Formula  Symmetry  System  lab value  Functional  Mean atomic volume [Å3/atom]
monoclinic HfTiCN  Pm  -  -  MACE-MPA-0 (machine-learned potential)  11.1
GeWO5  I4mm  -  -  PBEsol  16.2
rhombohedral InBP2  R3m  under 1.5 GPa  -  PBE+D3  17.9
rhombohedral Ag3AsSe3  R3c  (0001)-plane biaxial strain: +1.5%  unstrained Ag3AsSe3 (R3c): volume 23.06 Å³/atom (diffraction)  PET-OMAD-S (machine-learned potential)  22.4